hybrid DFT (HSE06) gives CNNaO (Cm) an average electron effective mass of 0.64 mₑ.

DFT (r2SCAN) predicts that Co2MnNi (I-4m2) has a V/N of 11.5 Å3/atom.

DFT (PBEsol) gives Mg2Hf4CN (P-3m1) a DOS within ~0.2 eV of EF of 0.562 states/eV per atom.

DFT (PBEsol) gives La5KS8 (I-4) a theoretical density of 5.040 g/cm³, an average distance from each atom to its closest neighbor of 2.892 angstrom, a lattice constant a of 8.700 angstrom, a c-axis length of 8.619 angstrom and an average nearest-neighbor distance at the 4-coordinate K site of 3.036 angstrom.

DFT (PBEsol) predicts that Ti6AgAu (Pm-3) has a V/N of 16.1 Å3/atom.

BEEF-vdW gives AuPbTeF (P4/nmm) a minimum optical phonon frequency ω_min at the Γ point (imaginary modes negative) of -50.17 cm^-1.

DFT (r2SCAN) gives Ag3BiO4 (Amm2) (remark: doubtful: it includes the strain energy of another functional's geometry) a relative energy E_rel (reference: I-42m ordering) of -2.532 meV per atom.

MACE-MPA-0 (machine-learned potential) gives AsBiMg2O6 (R3) a Hill-averaged shear modulus GH of 60.59 GPa, a Hill-averaged Young's modulus of 158.1 GPa, a C11 of 238.9 GPa, a C12 of 104.9 GPa, a C13 of 83.24 GPa and a C33 of 199.3 GPa.

r2SCAN+D3(BJ)-ATM gives C2N2S2Se (Pnma) (under biaxial strain of +2.4% in the (001) plane) a theoretical Eg^dir of 2.536 eV.

hybrid DFT (HSE06) gives As2BaCaCd (Cmc21) a theoretical Eg^dir of 1.371 eV.

DFT (PBEsol) predicts that BFe3 (Pnma) (+1.5% [001] uniaxial strain, lateral dimensions fixed) has a magnetic moment per atom of 1.28 μ_B/atom.

PET-MAD-S 1.6 (machine-learned potential) predicts that CuF6Ta (P42/mcm) has a bulk modulus of 55 GPa.

DFT (PBEsol) predicts that N2Ni3 (R-3c) (remark: doubtful: the cell is unstable against strain in DFT) has a C11 of 242.7 GPa, a C12 of 341.1 GPa, a C13 of 196.1 GPa, a C33 of 222.3 GPa and a C44 of -6.08 GPa.

rMS-RPBEl predicts that Cd4SnTe5 (R-3m) has a theoretical electronic band gap of 0.00 eV.

DFT (PBEsol) gives Y2S2Se (Immm) (on the lattice of Bi2S2Se) a bulk modulus of 36 GPa.

SG4 gives HgIrLi2 (I4/mmm) (remark: doubtful) a mean magnitude of the group velocity on the Fermi surface of 6.199 10⁵ m/s.

DFT-LDA predicts that F6Na2Te (P-31c) has a V/N of 13.8 Å3/atom.

DFT (PBEsol) gives Ge2LaPt (Cmcm) a DOS within ~0.2 eV of EF of 0.362 states/eV per atom.

DFT (PBEsol) predicts that ramsdellite O2Ti (Pnma) (-1.2% [001] uniaxial strain) has a V/N of 11.2 Å3/atom. When unstrained O2Ti (Pnma) is measured, the volume is 11.43 Å³/atom (diffraction).

PET-OMat-S (machine-learned potential) gives Sc3Ni2Al (P4/mmm) a bulk modulus of 93 GPa.

HSE12 predicts that MnPd8 (I4/mmm) (under biaxial strain of -1.5% in the (110) plane) has a magnetic moment per atom of 0.81 μ_B/atom.

SCAN0 gives Br6TiZn (R-3) a theoretical electronic band gap of 2.95 eV.

MACE-MPA-0 (machine-learned potential) predicts that AsGaInN (Pmm2) (remark: doubtful: it relaxed to a cell whose proportions differ from the given one's by over 8%; without LO-TO splitting) has a highest phonon wavenumber at q = 0 (without LO–TO splitting) of 407 cm^-1.

TASK predicts that Br4OOsRb (C2/m) (remark: doubtful: the average over energy may be far from the value at the Fermi level itself, and can even change the other way) has a DOS within ~0.2 eV of EF of 0.848 states/eV per atom.